DFT results

Within DFT (r2SCAN), the (110) surface plane of triclinic copper metavanadate [P1̄] (slab thickness = 6.4 Å) is found to have an electron affinity (EA) of 6.41 eV.
The (100) surface plane of weissbergite (thallium antimony sulfide) (slab thickness = 8.6 Å) was studied in v2-sregTM, where its electron affinity (EA) equals 3.69 eV.
In the lab, ZnSnO3 (R-3) shows an optical gap of 3.7 eV (at an unstated temperature, by optical absorption). Within SCAN0, ilmenite-type ZnSnO3 [R-3] is found to have a computed widest gap in the density of states around EF of 4.483 eV and a computed gap between the highest occupied and lowest unoccupied levels of 4.483 eV.
Within PET-OMat-S (machine-learned potential), orthorhombic Ga₆CaBaSiGe [Amm2] is found to have a speed of sound (shear waves, polycrystal) of 1.744 km/s and a ΘD (elastic) of 208.4 K.
Within DFT (PBEsol), the (10-11) surface of MgBe2N2 [P-3m1] (11.4 Å film) is found to have an electron affinity (EA) of 1.23 eV.
The (001) surface plane of orthorhombic HfIn₂O₅ [Cmcm] (slab thickness = 5.4 Å) was studied in MVS, where its valence band maximum below the vacuum level equals 5.45 eV.
In the lab, PbO2 (P42/mnm) shows an optical gap of 1.7 eV (β). Within hybrid DFT (HSE06), beta-lead dioxide [P4₂/mnm] is found to have a computed band gap Eg of 0.00 eV.
Within hybrid DFT (HSE06), the (100) surface of InBiS2 [P21/m] (12.5 Å film) is found to have a computed band gap Eg of 0.00 eV.